DFT results

monoclinic CdO3S [P2_1/c, no. 14]; r²SCAN; volume: 13.9 Å³/atom
orthorhombic BaIn6 [Cmcm, no. 63]; r²SCAN; volume: 30.1 Å³/atom
rhombohedral As2LaZr [R-3m, no. 166]; r²SCAN; volume: 24.3 Å³/atom
Hf2MnB2 [P4/mbm]; r²SCAN; volume: 12.3 Å³/atom
Na3Mn2InSe6 [C2/m]; r²SCAN; volume: 22.4 Å³/atom
rhombohedral CrO24P6Ti3 [R3, no. 146]; r²SCAN; volume: 13.0 Å³/atom
Ag2F7FeZn weberite; r2SCAN+U; volume: 13.4 Å³/atom
monoclinic La3Rh4Si2 [C2/m, no. 12]; r²SCAN; volume: 21.2 Å³/atom
triclinic O5SiVZn [P-1, no. 2]; r2SCAN+U; volume: 10.8 Å³/atom
monoclinic Cl6InNb [C2/m, no. 12]; r2SCAN+rVV10; volume: 26.9 Å³/atom
Ba2Pd3Zn [Pmm2]; r²SCAN; volume: 26.2 Å³/atom
monoclinic Au3In2Zn2 [C2/m, no. 12]; r²SCAN; volume: 19.2 Å³/atom
LiCo(PO4)F [P-1]; r2SCAN+U; volume: 10.7 Å³/atom
tetragonal Co2IrTa2 [P4/mbm, no. 127]; r²SCAN; volume: 14.0 Å³/atom
orthorhombic Br4In2Mn [Fddd, no. 70]; r2SCAN+U+rVV10; volume: 36.0 Å³/atom
monoclinic Cl2F4K2Mo [C2/m, no. 12]; r2SCAN+U; volume: 25.4 Å³/atom
CaMo2O(PO4)2 [Pnma]; r2SCAN+U; volume: 12.8 Å³/atom
triclinic C14H6Br2O2 [P-1, no. 2]; r2SCAN+rVV10; volume: 11.4 Å³/atom; vs experiment: volume 11.91 Å³/atom (100 K, diffraction)
triclinic MgO8P2SnSr [P-1, no. 2]; r²SCAN; volume: 14.6 Å³/atom
CsCl-type SrTe; r2SCAN+rVV10; volume: 33.3 Å³/atom
cubic GaSe3Th4 [Pm-3m, no. 221]; r2SCAN+rVV10; volume: 26.6 Å³/atom
monoclinic FO3PSr [P2_1/c, no. 14]; r²SCAN; volume: 13.6 Å³/atom
cubic CoNiScZr [F-43m, no. 216]; r²SCAN; volume: 16.1 Å³/atom
tetragonal AcBa4S5 [I4/m, no. 87]; r2SCAN+rVV10; volume: 31.4 Å³/atom